| crystal | space group | case | theory | remark | result | experimental value |
|---|---|---|---|---|---|---|
| monoclinic Na$_{2}$Li$_{2}$RhO$_{4}$ | No. 12 | - | SevenNet-l3i5 (machine-learned potential) | - | min. optical phonon freq. at Γ (imag. as negative) 157.6 cm-1 | - |
| monoclinic TaNb$_{2}$Cu$_{2}$Al$_{7}$ | No. 8 | - | HSE06 | - | computed energy band gap 0.0 eV | - |
| trigonal CoAg$_{2}$AuIn$_{2}$ | No. 156 | - | PBEsol | - | DOS near E$_{F}$ (about ±0.2 eV) 0.662 states/eV per atom; DOS spin polarization near E$_{F}$ -55.41 %; maximum site-projected spin moment 1.013 μ_B | - |
| Ta2WGe2 | P4/mbm | -3% biaxial strain in the (001) plane | mBEEF | - | DOS near E$_{F}$ (about ±0.2 eV) 0.527 states/eV per atom | - |
| Mo3WS8 | Imm2 | - | r2SCAN+D3(BJ)-ATM | doubtful | effective mass of electrons 0.63 m_0 | - |
| rhombohedral MgHgSn$_{2}$O$_{6}$ | No. 146 | - | mBJ | - | effective mass of electrons 0.32 m_0 | - |
| rorisite (CaFCl) | P4/nmm | +2.4% biaxial strain in the (001) plane, other dimensions held | GW (G₀W₀@LDA) | - | computed E$_{g}$ (direct) 8.611 eV | - |
| orthorhombic Pt$_{3}$PdNi$_{4}$ | No. 25 | - | optPBE-vdW | doubtful: it includes the strain energy of another functional's geometry | ΔE$_{f}$ 0.0 eV/atom | - |
| Cd3Zn2Se2Te3 | R3m | - | Stillinger-Weber (force field) | - | volume per atom 29 A^3/atom | - |
| rhombohedral RaPtCl$_{6}$ | No. 166 | (0001)-plane biaxial strain: +1.5% | PBEsol | - | volume per atom 26 A^3/atom | - |
| tetragonal Bi$_{2}$O$_{2}$Se | No. 139 | ε_[100] = +1.5%, uniaxial | PBEsol | doubtful: the gap is so narrow that the bands may be inverted | hole conductivity effective mass (directional harmonic mean) 0.463 m_0 | unstrained Bi2O2Se (I4/mmm): hole mass 0.3 m_e (single crystal, transverse, ARPES) |
| monoclinic TaCl$_{3}$Br | No. 12 | - | r2SCAN+D3(BJ) | - | volume per atom 26 A^3/atom | - |
| orthorhombic CsPo | No. 55 | (001)-plane biaxial strain: +3%, cell clamped out of plane | r2SCAN | - | hole conductivity effective mass (directional harmonic mean) 0.619 m_0 | - |
| CsInTlBi | R3m | - | r2SCAN | - | ΔE$_{f}$ -0.2 eV/atom | - |
| C8H6N2O2S4 | P-1 | at 1 GPa | HISS | - | computed energy band gap 2.1 eV | - |
| orthorhombic YGe$_{2}$ | No. 63 | - | BEEF-vdW | - | ΔE$_{f}$ -0.6 eV/atom | - |